Simulation summary

Crystal & Symmetry & Case & Theory & Result & expt. \\
\hline
ordered PbHf0.5Ti0.5O3 & Pmm2 & ε_[010] = +1%, uniaxial & DFT-PBEsol & elastic strain energy 0.799 meV/atom; uniaxial stress (+ tensile, − compressive) 2.087 GPa & - \\
post-perovskite MgGeO3 & Cmcm & - & rigid-ion Morse (force field) & mean atomic volume 9.4 Å3/atom & MgGeO3 (C2/c): volume = 10.88 Å³/atom (293 K, diffraction) \\
ordered Ba0.5Sr0.5Cl2 & P4/mmm & - & DFT-PBE & total (electronic + ionic) dielectric constant 8.7 & - \\
cubic double perovskite ScPb2SbO6 & - & (001)-plane biaxial strain: +1.5% & SevenNet-l3i5 (machine-learned potential) & elastic strain energy 5.197 meV/atom; mean in-plane stress σ_∥ (positive = tensile) 3.938 GPa & - \\